Benchmark for A-site-ordered perovskite YCu3Fe4O12

Volume: calculated: r2SCAN meta-GGA 9.65 Å³/atom; r2SCAN+U 9.99 Å³/atom | expt.: 9.76 Å³/atom (300 K, diffraction)